In experiments on unstrained BaNiO3 (P63mc), the volume is 13.20 Å³/atom (diffraction). Within GGA-PBEsol, barium nickelate (BaNiO3) (space group No. 186) ((0001) plane strained biaxially by +2.25%) is found to have an average volume per atom of 14 Å³/atom.
Experiment gives unstrained C8H6S2 (P21/c) a volume of 11.96 Å³/atom (173 K, diffraction). monoclinic C$_8$H$_6$S$_2$ (space group P2$_1$/c, No. 14) (+0.75% uniaxial strain along [001]) was studied in rVV10, where its average volume per atom equals 11 Å³/atom.
tetragonal Y-Sc-Au compound YSc$_2$Au$_3$ (space group P4/mmm, No. 123) was studied in OFR2, where its average volume per atom equals 20 Å³/atom.
rhombohedral Zr-Ta-Cr compound Zr$_2$Ta$_3$Cr (space group R$\bar{3}$m, No. 166) was studied in rMS-RPBEl, where its average volume per atom equals 19 Å³/atom.